First-principles data

Within DFT (r2SCAN), sulvanite-type Cu3TaSe4 (uniaxial [111] strain of +0.8%) is found to have a directionally averaged hole effective mass (harmonic mean) of 0.652 m₀, an energy relative to the unstrained structure of 0.237 meV/atom and a σ (uniaxial, tension positive) of 0.413 GPa. A sheet of WSSe (+1.6% biaxial strain in its plane) was studied in HSE06@PBE (remark: doubtful), where its conduction band minimum below the vacuum level equals 3.3 eV. Within r²SCAN+rVV10, NbTiSe3Te (space group No. 156) (remark: doubtful: the average over energy may be far from the value at the Fermi level itself, and can even change the other way) is found to have a mean density of states in a window of roughly ±0.2 eV centred on EF of 0.758 states/eV per atom. Within DFT (r2SCAN), the hafnium titanium oxide HfTi3O8 (space group No. 65) (+3% isotropic strain within the (100) plane) is found to have a calculated band gap of 2.2 eV. Within MACE-MPA-0 (machine-learned potential), Al3Nb3C4 (space group P3m1) is found to have a frequency of the lowest Γ-point optical mode (negative values denote imaginary frequencies) of -86.04 cm^-1. Within DFT-PBEsol, Ge3Si (space group P-4m2) (+4.5% shear strain between [100] and [001]) is found to have an average nearest-neighbour interatomic distance of 2.408 angstrom, a minimum first-shell coordination distance d_min of Ge of 2.393 angstrom and a maximum first-shell bond length around germanium of 2.477 angstrom. Pb5S2Se2Te (space group No. 119) was studied in DFT-PBE (remark: doubtful), where its me* equals 0.56 m₀. As measured, Mn5Si3 (P63/mcm) has a = 6.912, c = 4.81 Å (hexagonal) and a density of 6.02 g/cm³ (X-ray). Within DFT-PBE, hexagonal Mn5Si3 (space group P63/mcm) is found to have a lattice constant a of 6.901 angstrom, a c-axis length of 4.794 angstrom, a mass density of 6.029 g/cc and an average nearest-neighbour interatomic distance of 2.395 angstrom. GaAlP2N4 (space group No. 25) was studied in PET-OMAD-S (machine-learned potential) (remark: doubtful: it includes the strain energy of another functional's geometry), where its heat of formation equals 0.0 eV atom⁻¹. Within vdW-DF-C09, the tantalum zirconium ruthenium nitride TaZrRuN3 (space group No. 174) is found to have a mean density of states in a window of roughly ±0.2 eV centred on EF of 0.580 states/eV per atom. Within DFT-PBEsol, the barium hafnium zirconium oxide Ba3HfZr2O9 (space group No. 65) (-3% isotropic strain within the (001) plane) is found to have an energy relative to the unstrained structure of 34.50 meV/atom and an average in-plane stress (tensile positive) of -13.21 GPa. When unstrained Rh (Fm-3m) is measured, the volume is 13.75 Å³/atom (diffraction). Within DFT (r2SCAN), hcp Rh (space group P63/mmc) (+0.5% uniaxial strain along [0001]) is found to have a volume of 14 Å³ per atom.